CaCd2P2 in P-3m1; PET-MAD-S 1.6+D3(BJ) (machine-learned potential); volume: 22 Å³ per atom; vs experiment: volume 22.28 Å³/atom (diffraction)
CsCl-type RhGa; DFT (LDA); volume: 13 Å³ per atom; vs experiment: volume 13.55 Å³/atom (diffraction)
ScInSe2 in P63/mmc, +1% biaxial strain in the (0001) plane; PET-OMat-S (machine-learned potential); volume: 26 Å³ per atom
monoclinic SnZr₂S₂Se₄ in C2, #5; rVV10; volume: 26 Å³ per atom
Ba6NaCd2In3 in Immm; HISS+SOC; volume: 40 Å³ per atom
fluorite-type strontium chloride in Fm3̄m, #225; DFT (r2SCAN); volume: 29 Å³ per atom; vs experiment: volume 28.30 Å³/atom (diffraction)
rhombohedral InAl₃N₃As in R3m, #160, -0.75% (0001) biaxial strain; DFT-PBEsol; volume: 14 Å³ per atom
Mg2Zn3Se4Te in R3m, -3.6% uniaxial strain along [1-100]; DFT (r2SCAN); volume: 25 Å³ per atom